[r2SCAN] ScZr₃N₅ [C2/m]: volume = 12 Å³ per atom
[r2SCAN] NaSi₂N₃ [Cmc2₁]: formation energy = -1.2 eV per atom
[r2SCAN] Sc₂Ag₃Ge₃ [Amm2]: formation energy = -0.4 eV per atom
[r2SCAN] MgIn(110) slab [I4₁/a]: work function = 3.9 eV
[r2SCAN+U] Co₂Au₂O₅ [P3̄m1] (remark: the magnetic order is undecided): magnetic moment = 0.3 μB per atom
[r2SCAN] W₂CoB₂ [P4/mbm]: volume = 10 Å³ per atom; vs measured: W2CoB2 (Immm): volume 10.26 Å³/atom (diffraction)
[r2SCAN] MnFeSn4 [P4/nbm]: density = 8.08 g/cm³, energy above competing phases = 83 meV/atom, cohesive energy = 3.42 eV/atom, states at Fermi level = 0.46 per eV per atom
[r2SCAN] Fe₄Co₃NiSi₁₆ [P4/mmm]: density = 4.95 g/cm³, energy above competing phases = 102 meV/atom, cohesive energy = 4.92 eV/atom, states at Fermi level = 0.55 per eV per atom
[r2SCAN] Sr5P2O2 [Pmn21]: density = 3.73 g/cm³, energy above competing phases = 175 meV/atom, cohesive energy = 4.25 eV/atom
[r2SCAN+U] Cu₃Ni₄O₇ [P1]: volume = 9 Å³ per atom
[r2SCAN+rVV10] GeMoO₅ [Pbcn]: formation energy = -1.9 eV per atom
[r2SCAN+rVV10] ScInSe₃ [Cmc2₁]: formation energy = -1.3 eV per atom
[r2SCAN] HfZr2O6 [P21/c]: magnetic moment = 0.0 μB per atom
[HSE06] Na₄Cu₂NiF₁₀ [P1̄]: calculated band gap = 4.2 eV
[r2SCAN] KPd₂Cu₃ [P6/mmm]: bulk modulus = 90 GPa
[r2SCAN+DMFT at 600 K with a fixed double counting] TiNb₃Te₆ [P6₃22], double counting: fixed, bands: r2scan, kelvin: 600: magnetic ions' share of the states at the poorer edge of the gap by DMFT, taken as 0 if there is no gap or a wide band sets it = 0.00 %